Computed values

At the PBE0 level, a neutral missing Mg atom (VMg) in cubic Ba$_{2}$MgSeO$_{6}$ (Fm$\bar{3}$m) (40-site supercell) (remark: doubtful: the moment doesn't fit the electron count, so bands are partly filled on this k-mesh) shows a calculated widest gap near the Fermi level of 3.224 eV, a calculated gap between filled and empty levels of 0.000 eV, a net spin moment of the cell of 1 μB and a largest spin moment on one atom of 0.070 μB.

At the HSE06 level, the (110) surface of LiAlSe2 (I-42d) (6.2 Å film) shows an ionization energy of 6.58 eV.

At the sX-LDA level, a sheet of monoclinic ZrPtSSe$_{3}$ (Cm) (2 ML) (remark: doubtful) shows an ionization energy of 5.70 eV.

At the HSE06 level, hexagonal CaMg$_{3}$ (P6$_{3}$/mmc) (remark: doubtful: it includes the strain energy of another functional's geometry) shows a formation energy of -0.04 eV per atom.

At the r2SCAN+D3(BJ)-ATM level, a neutral missing Se atom (VSe) in tetragonal Pd$_{8}$Zn$_{2}$Se (P4/mmm) (44-site supercell) shows a density of states within about 0.4 eV of the Fermi level of 0.721 states/eV per atom.

According to r2SCAN+SOC, V substituting for Nb in Nb4O5 (P42/nmc) (1 in 16) (remark: doubtful: it includes the strain energy of another functional's geometry) has a substitution energy of 0.57 eV.

According to LDA, monoclinic Ba$_{2}$SrMg$_{3}$O$_{6}$ (C2) has a volume of 15.7 Å³ per atom.

According to GFN1-xTB (tight binding), a neutral missing Se atom (VSe) (site 4 of 5) in monoclinic NbW$_{3}$S$_{3}$Se$_{5}$ (Pm) (24-site supercell) (remark: doubtful: the average over energy may be far from the value at the Fermi level itself, and can even change the other way) has a density of states within about 0.4 eV of the Fermi level of 0.189 states/eV per atom.

At the PBEsol level, monoclinic BaSrCrO$_{4}$(010) (P2$_{1}$/m) (11.5 Å thick layer) shows a magnetic moment of 0.29 μB per atom.

According to PBEsol, a neutral missing Ge atom (VGe) (next to 1 Si and 3 Sn) in trigonal Si$_{2}$GeSn (P3m1) (36-site supercell) (remark: doubtful) has a net spin moment of the cell of 0.364 μB and a largest spin moment on one atom of 0.030 μB.

According to HSE06, tetragonal Au$_{5}$Sn$_{4}$(001) (I4/m) (6.1 Å thick layer) (remark: doubtful: the k-mesh, or the interpolation on it, may be too coarse) has a work function of 4.57 eV.

At the r2SCAN level, rhombohedral Pt$_{2}$CuIn$_{4}$(10$\bar{1}$1) (R$\bar{3}$m) (11.0 Å thick layer) shows a work function of 4.02 eV.

At the GAM level, Fe7Co (R-3m) shows a density of states within about 0.4 eV of the Fermi level of 0.713 states/eV per atom, a spin polarisation near the Fermi level of -62.72 % and a largest spin moment on one atom of 2.770 μB.

At the LDA level, substitutional Cu on the Ti site (CuTi) in titanium(IV) oxide-II (x_Cu = 12.5%) shows a calculated widest gap near the Fermi level of 1.808 eV and a calculated gap between filled and empty levels of 0.000 eV. Experiment gives TiO2 (Pbcn) a band gap of 3.18 eV (powder, nanostructure, valence-loss EELS and UV-VIS diffuse reflectance).

At the PET-OMat-S+D3(BJ) (machine-learned potential) level, substitutional vanadium on the Hf site in monoclinic HfCl$_{2}$Br$_{2}$ (P2/c) (site fraction 1/6) shows a substitution energy of 3.63 eV.

According to PBEsol+U, substitutional Ni on the Si site (NiSi) in orthorhombic Si$_{2}$CN$_{4}$ (Aea2) (x_Ni = 25%) (remark: doubtful: the moment doesn't fit the electron count, so bands are partly filled on this k-mesh) has a net spin moment of the cell of 3.82 μB and a largest spin moment on one atom of 1.897 μB.

At the PBEsol level, a neutral missing Si atom (VSi) (site 2 of 4) in tetragonal SnSi$_{7}$Ge$_{8}$ (P$\bar{4}$2m) (32-atom supercell, referenced to the pure elements) shows a formation energy of 2.55 eV.

According to r2SCAN, the (010) surface of TiCo3Al2 (Cmmm) (18.3 Å film) has a mean distance to the nearest neighbour of 2.457 Å, a distance between the film's outermost nuclei of 16.53 Å and a shortest distance between two atoms of 2.401 Å.

According to vdW-DF2, tetragonal nickel monoaluminide (I4$_{1}$/amd) has a density of states within about 0.4 eV of the Fermi level of 0.274 states/eV per atom.

According to LDA, YCuBi2 (P4/nmm, no. 129) (remark: doubtful: it includes the strain energy of another functional's geometry) has a formation energy of -0.46 eV per atom.

According to LDA, orthorhombic Y$_{3}$AlN(110) (Cmcm) (6.8 Å thick layer) (remark: doubtful: it includes the strain energy of another functional's geometry) has a surface energy of 1.36 J/m².

At the HSE06 level, BaSr4Ca (Amm2) shows a formation energy of 0.02 eV per atom.

At the HSE06 level, tetragonal Sc$_{5}$Sb$_{4}$S(100) (I4/mmm) (8.1 Å thick layer) shows a work function of 3.86 eV.

At the r2SCAN level, cubic V$_{4}$SiSe$_{8}$(001) (F$\bar{4}$3m) (10.0 Å thick layer) (remark: doubtful) shows a work function of 4.87 eV.

At the PBEsol level, a neutral interstitial Cu atom (Cu$_{i}$) in trigonal LiRaFeF$_{6}$ (P312) (27-site supercell) shows a net spin moment of the cell of 14 μB and a largest spin moment on one atom of 3.837 μB.

At the PBEsol level, orthorhombic Y$_{2}$Pt$_{4}$Al$_{3}$Sn (C222) shows a density of states within about 0.4 eV of the Fermi level of 0.488 states/eV per atom.

At the BLYP level, ZnGeAs2 (Ama2) shows a density of states within about 0.4 eV of the Fermi level of 0.117 states/eV per atom.

According to r2SCAN, the (100) surface of Eu2CN2Cl2 (C2/m) (9.4 Å film) has a largest spin moment on one atom of 6.837 μB.

At the r2SCAN-L level, tetragonal BaMg$_{6}$Al$_{2}$ (P4/mmm) shows a density of states within about 0.4 eV of the Fermi level of 0.409 states/eV per atom.

According to r2SCAN+rVV10+SOC, Mo substituting for Ti in TiRu2Ni2Al3 (Cm) (1 in 4) has a density of states within about 0.4 eV of the Fermi level of 0.503 states/eV per atom.

According to r2SCAN, a neutral missing Ba atom (VBa) (next to 4 Br and 2 Ge) in monoclinic Ba$_{4}$GeBr$_{4}$ (C2/m) (27-site supercell) has a mean outward shift of the defect site's first shell of neighbours of 0.210 Å and a largest shift of a host atom of 0.488 Å.

At the PBEsol level, monoclinic Ta$_{2}$VO$_{6}$(010) (C2/m) (5.6 Å thick layer) shows an electron affinity of 2.80 eV.